{"formula": "MoSe2", "case": "two-dimensional crystal", "xc": "GGA-PBE", "VBM depth below vacuum [eV]": 5.32}
{"formula": "orthorhombic Li2O3Si", "sg": "#36", "case": "-2.4% isotropic strain within the (001) plane", "xc": "r²SCAN", "hole effective mass (harmonic mean over directions) [m_e]": 2.674, "ΔE vs. the undeformed cell [meV atom⁻¹]": 7.151, "average in-plane normal stress (+ tensile, − compressive) [GPa]": -4.491}
{"formula": "cubic FK", "sg": "#225", "xc": "LDA", "remark": "without LO-TO splitting", "highest Γ-point phonon frequency [cm^-1]": 211, "lab value": "highest zone-centre phonon 185.8 cm⁻¹"}
{"formula": "hexagonal InTe4V", "sg": "#187", "case": "FM spin arrangement", "xc": "LDA", "remark": "doubtful", "E_form [eV/atom]": -0.08}
{"formula": "orthorhombic GeSi7", "sg": "#25", "xc": "HSE", "computed minimum vertical band gap [eV]": 1.291}
{"formula": "orthorhombic N5Nb2Ta3", "sg": "#38", "xc": "GGA-PBEsol", "average DOS within approximately ±0.2 eV of the Fermi level [states/eV per atom]": 0.067}
{"formula": "α-AlH3", "case": "-2% uniaxial deformation along [0001]", "xc": "HSE06@PBE", "computed band gap [eV]": 3.37, "lab value": "unstrained AlH3 (R-3c): optical gap 3.72 eV (powder, UV-vis diffuse reflectance absorption edge)"}
{"formula": "WTiO4", "sg": "Cmmm", "case": "+0.8% uniaxial strain along [010]", "xc": "GGA-PBEsol", "cell volume per atom [Å³ per atom]": 10.8}
{"formula": "rhombohedral F5LiNa4", "sg": "#166", "case": "+0.5% uniaxial deformation along [0001]", "xc": "SevenNet-l3i5 (machine-learned potential)", "cell volume per atom [Å³ per atom]": 12.1}
{"formula": "trigonal Mo4N6TiZr", "sg": "#156", "xc": "MACE-MPA-0 (machine-learned potential)", "lowest optical phonon frequency at Γ (imaginary shown as negative) [cm^-1]": 69.33}
{"formula": "orthorhombic GeO8Sn3", "sg": "#65", "xc": "WC", "computed minimum vertical band gap [eV]": 0.470}
{"formula": "tetragonal Bi2CdSi", "sg": "#115", "xc": "PET-MAD-S 1.6 (machine-learned potential)", "remark": "without LO-TO splitting", "highest Γ-point phonon frequency [cm^-1]": 246}
{"formula": "W", "sg": "Im-3m", "xc": "GGA-PBE", "remark": "doubtful", "average DOS within approximately ±0.2 eV of the Fermi level [states/eV per atom]": 0.462}
{"formula": "orthorhombic Br3Cl3Cs3KRb2", "sg": "#35", "case": "+2.4% isotropic strain within the (010) plane", "xc": "GGA-PBE", "computed band gap [eV]": 4.09}
{"formula": "monoclinic GaN6Sc4Y", "sg": "#5", "xc": "revPBE", "remark": "doubtful", "electron effective mass [m_e]": 0.30}
{"formula": "tetragonal CsMn2P2", "sg": "#139", "xc": "SCAN", "average DOS within approximately ±0.2 eV of the Fermi level [states/eV per atom]": 0.489, "degree of spin polarisation around E_F [%]": -51.16, "highest spin moment of any atom [Bohr magnetons]": 2.175, "lab value": "ordered moment 2.94 μB (for Mn, at 3.5 K, by neutron diffraction, on a powder)"}
{"formula": "hexagonal CuGaSe2", "sg": "#194", "case": "-3% isotropic strain within the (0001) plane", "xc": "GGA-PBE", "remark": "doubtful", "average DOS within approximately ±0.2 eV of the Fermi level [states/eV per atom]": 0.078}
{"formula": "tetragonal Hf2O8TiZr", "sg": "#111", "case": "+0.75% isotropic strain within the (001) plane", "xc": "GGA-PBEsol", "cell volume per atom [Å³ per atom]": 10.8}
{"formula": "monoclinic As3Ga3In4Sb4", "sg": "#8", "case": "external pressure of 4.5 GPa", "xc": "r²SCAN", "largest In–ligand distance in the first coordination shell [Å]": 2.766, "volumetric change [%]": -6.967}
{"formula": "orthorhombic O2Si", "sg": "#33", "case": "+1.6% uniaxial deformation along [001]", "xc": "MACE-MPA-0 (machine-learned potential)", "cell volume per atom [Å³ per atom]": 15.9, "lab value": "unstrained O2Si (P3221): volume 12.57 Å³/atom (diffraction)"}
{"formula": "trigonal Fe3GeIr6Si2", "sg": "#164", "case": "same cell size and shape as Fe3Co6GeSi2", "xc": "GGA-PBEsol", "mean nearest-neighbour (NN) spacing [Å]": 2.363, "mean radius of the first coordination shell around the iridium site [Å]": 2.544}
{"formula": "hexagonal GaNi6Sn", "sg": "#187", "xc": "SevenNet-l3i5 (machine-learned potential)", "elastic stiffness coefficient c44 [GPa]": 46.37, "ν (Hill average)": 0.360, "longitudinal wave speed c_L in a polycrystal [km s⁻¹]": 5.153, "v_t (polycrystal) [km s⁻¹]": 2.411, "elastic Debye temperature θ_D [K]": 351.0}
{"formula": "trigonal As2In4PSb", "sg": "#156", "xc": "GFN1-xTB (tight binding)", "cell volume per atom [Å³ per atom]": 29.1}
{"formula": "rhombohedral GaP", "sg": "#166", "xc": "GGA-PBE", "remark": "doubtful", "static dielectric constant": 14.1, "lab value": "GaP (zinc blende, F-43m): static permittivity 11.11 (300 K)"}